DFT results

According to PBEsol+DMFT, a (100)-oriented surface of Fe₄Pt₂Pd₃ in C2/m (t_film = 4.0 Å) has a theoretical band gap of 0.00 eV. According to HSE06, a thin (0001)-oriented layer of Sc₃Zr (approximately 8 Å thick) has a theoretical band gap of 0.00 eV. According to RS-DDH, SrCaAl₄Po₈ in P422 has a theoretical band gap of 1.31 eV. According to HSEsol, a (110)-oriented surface of Fe₆CoPt₂Ni in P4mm (t_film = 7.7 Å) has a theoretical band gap of 0.00 eV. According to PBEsol+DMFT, YRu₂AsP in Fmm2 has a theoretical band gap of 0.00 eV. At the HSE06 level, a (100)-oriented surface of BaAu₂GaGe in P4/nmm (t_film = 4.6 Å) shows a theoretical band gap of 0.00 eV. At the MN15 level, Ir₂BiAsS₂ in P2₁ shows a theoretical band gap of 3.40 eV. According to HSE06, a (010)-oriented surface of Cd₃ZnS₂Se₂ in Amm2 (t_film = 10.5 Å) has a theoretical band gap of 2.04 eV. According to WC, a (001)-oriented surface of anticotunnite Li₂O (t_film = 8.7 Å) has a theoretical band gap of 2.71 eV. When bulk Li2O (Fm-3m) is measured, the band gap is 8.0 eV. At the HSE06 level, a (112̄0)-oriented surface of PtAg₃ in R3̄m (t_film = 4.2 Å) shows a theoretical band gap of 0.00 eV. According to HISS, a (101)-oriented surface of SrCo₂Sb₂ in I4/mmm (t_film = 12.0 Å) has a theoretical band gap of 0.00 eV. According to HSE06, a (100)-oriented surface of Cs₂SbOF₅ in I4mm (t_film = 6.3 Å) has a theoretical band gap of 5.28 eV. According to HISS, Yb2Ni4As3P in Amm2 has a theoretical band gap of 0.00 eV. According to HSE12s, the (010) surface of Zr2N2O in C2/m (8.5 Å film) has a theoretical band gap of 2.58 eV. At the PBEsol level, a (110)-oriented surface of Cu₃BiSe₄ in Pmn2₁ (t_film = 10.4 Å) shows a theoretical band gap of 0.00 eV. According to HSE06, a thin (001)-oriented layer of ScZrBi (film thickness ~8 Å, plane indexed on the ordered lattice, Lu replacing the outermost Sc atoms) has a theoretical band gap of 0.00 eV. At the r²SCAN+SOC level, Hf₂TaRu in P4/mmm shows a theoretical band gap of 0.00 eV. At the optPBE-vdW level, a (100)-oriented surface of TiCoGe₂ in P4/nmm (t_film = 9.2 Å) shows a theoretical band gap of 0.00 eV. At the HLE16 level, a (112̄0)-oriented surface of SnGe₄SSe₄ in R3m (t_film = 3.9 Å) shows a theoretical band gap of 1.67 eV. At the HSE06 level, Ba2Mg6In in C2/m shows a theoretical band gap of 0.00 eV. According to HSE06, W₂P₃ in C2/m has a theoretical band gap of 0.00 eV. According to HSE06, the (110) surface of Sc4Ni5Zn in P4/mmm (6.6 Å film) has a theoretical band gap of 0.00 eV. According to LAK, AgIn2AsTe2 in I-4m2 has a theoretical band gap of 0.36 eV. At the HSE06 level, a thin (101̄0)-oriented layer of MgScCu₂ (film thickness ~11 Å, plane indexed on the ordered lattice, Pd replacing the outermost Cu atoms) shows a theoretical band gap of 0.00 eV. According to HSE06, Ba₂GeO₂Te₂ in P2₁/m has a theoretical band gap of 1.50 eV. At the HISS+SOC level, a (010)-oriented surface of Y₃CoTe in P2₁/m (t_film = 5.8 Å) shows a theoretical band gap of 0.00 eV. According to DD-PBE0, TlSeO₂F in P2₁/m has a theoretical band gap of 5.75 eV. According to HISS, Zr₃Ir₂PdAl₃ in P6̄2m has a theoretical band gap of 0.00 eV. According to HSE06, Li4OBrCl in Cmcm has a theoretical band gap of 6.35 eV. According to HSE06, RaCrS₂ in P4/nmm (remark: doubtful) has a theoretical band gap of 1.04 eV. According to HISS, a (112̄0)-oriented surface of GdCuO₂ in R3̄m (t_film = 5.4 Å) has a theoretical band gap of 3.22 eV. At the r2SCAN level, a (010)-oriented surface of RhCu₅Al₆ in Cmmm (t_film = 6.3 Å) shows a theoretical band gap of 0.00 eV.